Simulation summary

Calculations on SiGe in P3m1 (+3.6% biaxial strain in the (0001) plane, other dimensions held) with B3PW91 yield a calculated lowest direct band-gap energy E_dir of 1.201 eV.

Calculations on In2GaAlO6 in P-6m2, no. 187 (ε_biax = +3% in the (11-20) plane, all other strains zero) with DFT (PBE) yield a calculated lowest direct band-gap energy E_dir of 1.447 eV.

Calculations on Na2H3CO4F in P2_1/m, no. 11 (ε_biax = +2% in the (010) plane, all other strains zero) with HSE06@PBE yield a calculated lowest direct band-gap energy E_dir of 7.021 eV.

With GLLB-SC, we obtain for SnSi3O8 in C2 (at 9 GPa) a calculated lowest direct band-gap energy E_dir of 6.068 eV.

Calculations on BaPbTi2O6 in P4/mmm, no. 123 (at 10 gigapascals) with optB88-vdW yield a calculated lowest direct band-gap energy E_dir of 2.015 eV.

Calculations on ordered Hf0.25Zr0.75O2 in C222, no. 21 ((100) in-plane biaxial strain of -1.5%) with HSE06@PBE yield a calculated lowest direct band-gap energy E_dir of 6.003 eV.

With SCAN, we obtain for Mg3SSe2 in Imm2 a calculated lowest direct band-gap energy E_dir of 3.430 eV.

Calculations on ordered Zr0.25Ti0.75O2 in Cm, no. 8 (ε_biax = +3% in the (010) plane, all other strains zero) with vdW-DF-C09 yield a calculated lowest direct band-gap energy E_dir of 2.745 eV.

Calculations on AlBN2 in R3m (+2% biaxial strain in the (0001) plane, other dimensions held) with GW (G0W0 from PBE) yield a calculated lowest direct band-gap energy E_dir of 5.511 eV.

Calculations on SnC in P6_3mc, no. 186 with r2SCAN meta-GGA yield a calculated lowest direct band-gap energy E_dir of 1.072 eV.

Calculations on Zr2TiSSe5 in Cm, no. 8 ([010] axis strained uniaxially by +1%) with r²SCAN+D3(BJ) yield a calculated lowest direct band-gap energy E_dir of 0.492 eV.

With HSE06@PBE, we obtain for TaNbO5 in Pmc2_1, no. 26 ((010) in-plane biaxial strain of -1.2%) a calculated lowest direct band-gap energy E_dir of 4.642 eV.

Calculations on Mg6ZnS7 in R-3m, no. 166 (uniaxially strained by +1.5% along [0001], zero transverse strain) with DFT (PBE) yield a calculated lowest direct band-gap energy E_dir of 2.174 eV.

With HSE06@PBE, we obtain for a freestanding sheet of Ga4Te2SeS (uniaxial Δa/a0 = +2% at fixed transverse dimensions, with a the shortest lattice vector) a calculated lowest direct band-gap energy E_dir of 2.205 eV.

Experiment gives InP (F-43m) a band gap of 1.34 eV (zincblende, 300 K, direct). Calculations on zinc-blende InP in F-43m, no. 216 with r2SCAN meta-GGA yield a calculated lowest direct band-gap energy E_dir of 1.028 eV.

As measured, unstrained Mg3P2 (Ia-3) has a band gap of 1.6 eV (approximate value). With GW (G0W0 from LDA), we obtain for Mg3P2 in P-3m1 (+0.5% biaxial strain in the (0001) plane) a calculated lowest direct band-gap energy E_dir of 2.405 eV.

With HSE06 hybrid DFT, we obtain for CdZnSnO4 in Pmc2_1, no. 26 (at 16 gigapascals) a calculated lowest direct band-gap energy E_dir of 2.641 eV.

As measured, InSe (P63/mmc) has a band gap of 1.34 eV (as the energy of the lowest free exciton, at 17 K, by optical absorption, on a single crystal). With HSE06@PBE, we obtain for β-InSe ((0001) in-plane biaxial strain of +1.5%) a calculated lowest direct band-gap energy E_dir of 0.698 eV.

With DFT (PBE), we obtain for Pb3HgS2Se2 in Cm, no. 8 a calculated lowest direct band-gap energy E_dir of 1.147 eV.

With DFT (PBEsol), we obtain for GeSi5 in Imm2, no. 44 ([001] axis strained uniaxially by +2%) a calculated lowest direct band-gap energy E_dir of 0.979 eV.

Measurements on unstrained SiC (3C, F-43m) find a smallest direct gap of 6.0 eV (298 K). With GFN1-xTB (tight binding), we obtain for 2H-SiC in P6_3mc, no. 186 ((0001) in-plane biaxial strain of +0.75%) a calculated lowest direct band-gap energy E_dir of 4.252 eV.

Calculations on KSnAs in P6_3mc, no. 186 with GW (G0W0 from PBE) yield a calculated lowest direct band-gap energy E_dir of 0.882 eV.

Experimentally, unstrained GeO2 (rutile, P42/mnm) has a band gap of 4.6 eV. Calculations on rutile GeO2 in P4_2/mnm, no. 136 ((001) in-plane biaxial strain of -1.2%) with WC yield a calculated lowest direct band-gap energy E_dir of 1.578 eV.

Calculations on PtS2 in Fd-3m, no. 227 (fixed SnS2 cell) with HSE06@PBE yield a calculated lowest direct band-gap energy E_dir of 1.870 eV.

Calculations on Na3AsS4 in P-43m, no. 215 with HSE06@PBE yield a calculated lowest direct band-gap energy E_dir of 3.941 eV.

With DFT (PBE), we obtain for Ga2SiO5 in Pnnm, no. 58 ((010) in-plane biaxial strain of +1%) a calculated lowest direct band-gap energy E_dir of 3.066 eV.

With HSE06 hybrid DFT, we obtain for PbPtHfO4 in I4mm, no. 107 a calculated lowest direct band-gap energy E_dir of 1.900 eV.

Calculations on MgSn3O4 in P4mm, no. 99 (fixed CdSn3O4 cell) with PBE+D3(BJ) yield a calculated lowest direct band-gap energy E_dir of 1.863 eV.

Experiment gives GaTe0.5Se0.5 (alloy, monoclinic, C2/m) a band gap of 1.8 eV (nanostructure, photoluminescence). With PBE+D3(BJ), we obtain for ordered GaTe0.5Se0.5 in P-3m1, no. 164 a calculated lowest direct band-gap energy E_dir of 0.287 eV.

Calculations on HfZr2TiO8 in I-42m, no. 121 with r2SCAN meta-GGA yield a calculated lowest direct band-gap energy E_dir of 4.003 eV.

Calculations on RbAlO2 in Fd-3m, no. 227 with DFT (PBE) yield a calculated lowest direct band-gap energy E_dir of 3.368 eV.

Experimentally, Ga4PAs3 (alloy, F-43m) has a band gap of 1.72 eV (film, photoluminescence). With PBEsol+D3(BJ), we obtain for Ga4PAs3 in R3m (-0.5% biaxial strain in the (0001) plane) a calculated lowest direct band-gap energy E_dir of 0.385 eV.